At the DFT (LDA) level, F₆PtRb₂ (No. 225) shows a calculated VBM–CBM gap of 2.79 eV.
At the DFT-PBEsol level, MgO₆Rh₂ (No. 162) (remark: without LO-TO splitting) shows a highest-frequency Γ mode without LO–TO splitting of 587 1/cm.
According to DFT (LDA), CsTlO2 (R-3m) (-2.25% biaxial strain in the (0001) plane, other dimensions held) has a calculated lowest direct band-gap energy E_dir of 1.622 eV.
At the MS-B86bl level, AuLuPd₂ (No. 12) shows a density of states within about 0.4 eV of the Fermi energy of 0.202 states/eV per atom.
According to r²SCAN+D3(BJ), LuOBr (P4/nmm) has a unit-cell edge length a of 3.745 Å, a c-axis lattice parameter of 8.330 Å, a density ρ of 7.702 g/cm3, an avg. NN distance rNN of 2.487 Å and an average distance from Lu to its 4 nearest neighbors of 2.175 Å. In experiments on LuOBr (P4/nmm), a = 3.765, c = 8.354 Å (293 K, diffraction).
According to SevenNet-l3i5+D3(BJ) (machine-learned potential), BaCa₃S₄ (No. 123) has a bulk modulus of 52 GPa.
According to DFT-PBEsol, AsCa₄P₁₁ (No. 1) has a conduction-band effective mass of 0.44 m_0.
According to hybrid DFT (HSE06), GaO₄Rb₂Sc (No. 10) (lattice fixed to that of K₂GaScO₄) has a calculated lowest direct band-gap energy E_dir of 5.036 eV.
According to MACE-MPA-0 (machine-learned potential), Br₆CaLi₂Pb (No. 146) has a formation energy from the elements of -1.65 eV per atom.
According to GAM, O₃Sc₂ (No. 12) has a formation energy from the elements of -3.04 eV per atom. As measured, O3Sc2 (Ia-3) has a formation enthalpy of -1909.9 kJ/mol, or -3.959 eV/atom (298 K).
According to rVV10, Br₂I₂OTe (No. 12) (lattice fixed to that of WOBr₂I₂) has a density of states within about 0.2 eV of the Fermi energy of 0.991 states/eV per atom.
According to vdW-DF2, Mg2Sc3Ag (P4/mmm) has a density of states within about 0.2 eV of the Fermi energy of 1.161 states/eV per atom.
According to MACE-MPA-0 (machine-learned potential), Gd3ScO (Pm-3m) (-2.4% biaxial strain in the (001) plane) (remark: not the ground state) has a V/N of 23.2 A^3/atom.
According to DFT (r2SCAN), half-Heusler PtSbSc has a V/N of 21.4 A^3/atom.
At the HISS+SOC level, Au₂GeTe₄Zn (No. 82) (remark: doubtful: the gap is so narrow that the bands may be inverted) shows a harmonic average of the effective mass of holes over crystal directions of 0.047 m_0.
At the hybrid DFT (HSE06) level, Al₃Ga₂PSb₄ (No. 160) shows a calculated VBM–CBM gap of 0.67 eV.
At the DFT (LDA) level, ClLi₄N (No. 166) ((0001) biaxial strain, ε = +1%) shows a strain-induced change in total energy of 0.816 meV/atom and an avg. in-plane stress (+ = tension) of 1.229 GPa.
According to hybrid DFT (HSE06), MoRu7 (Fmm2) has a density of states within about 0.2 eV of the Fermi energy of 0.620 states/eV per atom.
At the hybrid DFT (HSE06) level, AlFeH₆ (No. 148) (remark: without LO-TO splitting) shows a highest-frequency Γ mode without LO–TO splitting of 2078 1/cm.
According to DFT (r2SCAN), PdTe₅ (No. 10) has a V/N of 29.6 A^3/atom.
At the rVV10 level, Cl₄SSc₄Se₃ (No. 42) ((001) biaxial strain, ε = +1%) shows a calculated lowest direct band-gap energy E_dir of 1.526 eV.
According to r²SCAN+SOC, L12 Rh₃Ta has a density of states within about 0.2 eV of the Fermi energy of 0.491 states/eV per atom and an average Fermi velocity of 5.542 10⁵ m/s.
According to vdW-DF3-opt1, Mg5Zn (P-62m) has a formation energy from the elements of 0.00 eV per atom.
At the BLYP level, Ag₄NiRh (No. 47) (lattice fixed to that of RhPdAg₄) shows a calculated VBM–CBM gap of 0.00 eV.
At the DFT-PBEsol level, TaMo5 (Cmmm) (at 5 GPa) shows a V/N of 15.4 A^3/atom.
At the hybrid DFT (HSE06) level, Al₃CuGaInO₈ (No. 160) ((0001) biaxial strain, ε = -0.5%) shows a frequency of the lowest Γ-point optical mode (negative values denote imaginary frequencies) of 110.0 1/cm.
According to MS1, Br₄Cl₂LuRb₃ (No. 2) has a V/N of 39.0 A^3/atom.
At the DFT (r2SCAN) level, Pt3Al (Pm-3m) (-3.6% biaxial strain in the (001) plane, other dimensions held) shows an avg. NN distance rNN of 2.651 Å, a shortest Pt nearest-neighbour distance of 2.651 Å and a d_max from Pt to its first coordination shell of 2.701 Å.
At the PET-OMat-S (machine-learned potential) level, HfMoRhZr (No. 99) (at a pressure of 3 GPa) shows a frequency of the lowest Γ-point optical mode (negative values denote imaginary frequencies) of 92.90 1/cm.
According to SevenNet-l3i5 (machine-learned potential), CuTaTi (No. 129) (at a pressure of 6 GPa) has a frequency of the lowest Γ-point optical mode (negative values denote imaginary frequencies) of 85.28 1/cm.
At the DFT (r2SCAN) level, NiCuIn (Imma) shows a formation energy from the elements of 0.02 eV per atom.
According to DD-PBE0, AlSSi (No. 166) ((0001) biaxial strain, ε = -0.75%) has a calculated lowest direct band-gap energy E_dir of 2.260 eV.